DFT results

orthorhombic BrF$_3$ (No. 36)
functional: rev-vdW-DF2
remark: doubtful
average volume per atom: 16.3 Å3/atom
experimental value: volume 16.07 Å³/atom (diffraction)